compound; symmetry; system; experiment; functional; result
Ti3Pt2Si; P4/mmm, tetragonal; -; -; LDA; volume per atom 14.3 Å3/atom
GeMoO4; I4_1md, tetragonal; -; -; MACE-MPA-0 (machine-learned potential); volume per atom 11.1 Å3/atom
C49 hafnium digermanide; -; +0.75% biaxial strain in the (001) plane; unstrained HfGe2 (Cmcm): volume 18.03 Å³/atom (diffraction); r²SCAN; volume per atom 18.0 Å3/atom
Ba2ZnIn3; Cm; on the lattice of Ba2MgIn3; -; r²SCAN; "electron-phonon coupling constant λ 0.482; electronic mean free path ℓ at 300 K 4.601 nm"
SrSn3O4; P-62c, hexagonal; -; -; HSE06; "density 5.779 g/cm^3; average nearest-neighbour interatomic distance 2.156 angstrom; a-axis lattice constant 7.508 angstrom; unit-cell parameter c 5.978 angstrom; avg. NN distance at the Sr site (8 neighbors) 2.818 angstrom"
MgYFe4; F-43m, cubic; -; -; HSE06; "elastic stiffness coefficient c44 58.11 GPa; largest local magnetic moment (spin contribution) 3.012 μ_B; Poisson's ratio from the Hill-averaged bulk and shear moduli 0.247; longitudinal sound velocity v_l (polycrystalline) 5.138 km/s; S-wave velocity of the polycrystalline material 2.977 km/s; Θ_D (elastic) 384.4 K"
In2Al2NAs3; P3m1, trigonal; -; -; HSE06; heat of formation -0.24 eV atom⁻¹
MgBi4O8; P-1, triclinic; -; -; OFR2; electron effective mass 0.63 m_e
LiCdIrH6; F-43m, cubic; -; -; N12; volume per atom 8.4 Å3/atom
Ti2VSi2; P4/mbm; -0.5% uniaxial strain along [110]; -; MS2; density of states N(E) averaged over approximately E_F ± 0.2 eV 0.507 states/eV per atom
Al3Ga2Sb2As3; Cm, monoclinic; +1% biaxial strain in the (001) plane, other dimensions held; -; PBEsol; calculated E_g^dir 0.813 eV
TaNbMo; I4/mmm, tetragonal; -; -; PBEsol; "longitudinal sound velocity v_l (polycrystalline) 5.095 km/s; S-wave velocity of the polycrystalline material 2.442 km/s; Θ_D (elastic) 319.7 K"